First-principles data

At the DFT-PBEsol level, the (010) surface of Cu2InAlO4 (C2/m) (4.6 Å film) shows a mean nearest-neighbour (NN) spacing of 1.843 Å, a geometric slab thickness excluding atomic radii of 3.253 Å and a shortest interatomic distance d_min of 1.759 Å.

At the DFT-r2SCAN level, a neutral Ta-on-Nb antisite in NbTaTi2C4 (R3m) (32-atom cell, from the pure elements) shows a formation energy E_f of -0.1 eV.

According to WC, a neutral vacancy on the N sublattice (next to 3 Si and 1 Sn) in SnGeSi4N8 (R3m) (28-atom cell, from the pure elements) (remark: doubtful: it includes the strain energy of another functional's geometry) has a formation energy E_f of 3.1 eV.

At the DFT (LDA) level, the (010) facet of Al5P2As2Sb (Imm2) (8.1 Å film) shows an E_vac − E_VBM of 5.1 eV.

At the DFT-r2SCAN level, an In substitutional on Ge (site 8 of 13) in SnGe13Si2 (P3m1) (1 in 39) (remark: doubtful: it includes the strain energy of another functional's geometry) shows a substitution energy E_sub of 0.8 eV.

At the DFT-PBEsol level, a Pb substitutional on Al (site 1 of 2) in Al2GaInP4 (R3m) (1 in 8) shows an a of 3.967 Å, a unit-cell edge length c of 38.89 Å, an average of the 4 shortest interatomic distances from the doping site of 2.639 Å and a relative change in mean atomic volume of 2.516 %.

According to LDA (VWN), a sheet of alpha-PtO2 (P-3m1) (2 layers) has a theoretical energy gap of 1.5 eV. Experiment gives PtO2 (P-3m1) a band gap of 1.8 eV (nanostructure, quoted from Jin et al.).

According to rVV10, a Si substitutional on Bi (site 7 of 8) in Bi4S3Se3 (Pm) (1 in 16) has a substitution energy E_sub of 1.0 eV.

At the MS2 level, the (110) facet of AlGaIrRu (P4mm) (6.3 Å film) shows a DOS within ~0.2 eV of EF of 0.770 states/eV per atom.

At the DFT-PBE level, Ge substituting for Bi in NaBi (P4/mmm) (6.25% Ge) shows a DOS within ~0.4 eV of EF of 0.377 states/eV per atom.

At the SevenNet-l3i5 (machine-learned potential) level, a neutral Lu vacancy in LuScSbBi (R3m) (28-atom cell, from the pure elements) shows a formation energy E_f of 2.7 eV.

At the DFT-r2SCAN level, AlGaIn2Sb4 (Pmm2) shows a bulk modulus B0 of 50 GPa.

According to EAM (force field), CuPt3Al12 (Im-3m) has an aggregate shear-wave velocity VS of 2.693 km s⁻¹ and an elastic Debye temperature θD of 363.0 K.

According to DFT-r2SCAN, CoFeB2 (Amm2) has a net magnetization of 0.3 μ_B/atom.

According to r2SCAN+SOC, the (001) facet of NbTa2Ge6 (C222) (6.8 Å film) has an electron work function of 4.4 eV.

According to optB88-vdW, the (100) facet of hafnium zirconate (I-4m2) (8.0 Å film) has an E_vac − E_CBM of 3.0 eV.

According to DFT-PBEsol, Ta2AlLuO8 (Immm) has a harmonic average of the effective mass of holes over crystal directions of 0.909 m_0, a Hill shear modulus of 92.65 GPa, an aggregate Young's modulus Y (VRH) of 240.6 GPa, a highest phonon frequency at q = 0 for the cell used in the calculation of 823.6 cm-1, a ν_VRH of 0.298 and a polycrystalline P-wave velocity of 6.232 km s⁻¹.

At the PBE+D3(BJ) level, a Br substitutional on Se (site 1 of 5) in Ga2In6Se5S3 (Pm) (20% Br) (remark: doubtful: the moment doesn't fit the electron count, so bands are partly filled on this k-mesh) shows a total spin magnetic moment of the cell of 0.507 μB and a largest on-site spin moment of 0.034 μB.

At the SevenNet-l3i5 (machine-learned potential) level, a neutral vacancy on the Re sublattice (site 1 of 3) in Re7B3 (P63mc) (40-atom cell, Re-rich) shows a formation energy E_f of 2.1 eV.

At the DFT-PBE level, a Ga substitutional on Pt in Pt3TeSe5 (P31m) (1 in 9) shows a DOS within ~0.4 eV of EF of 0.306 states/eV per atom.

According to DFT (LDA), the (0001) facet of α-gallium sesquioxide (6.7 Å film) has an E_vac − E_VBM of 7.4 eV.

According to DFT-PBEsol, the (001) facet of rutile hafnium(IV) oxide (8.0 Å film) has a theoretical energy gap of 3.2 eV. In experiments on bulk HfO2 (phase not stated), the band gap is 5.55 eV.

At the DFT-PBEsol level, Ga substituting for Sn in SnSi3 (P-4m2) (1 in 8) shows a substitution energy E_sub of 0.0 eV.

At the HSE03 level, a Sb substitutional on Si (site 4 of 5) in TiSiC2 (Cm) (20% Sb) (remark: doubtful) shows a total spin magnetic moment of the cell of 0.250 μB and a largest on-site spin moment of 0.132 μB.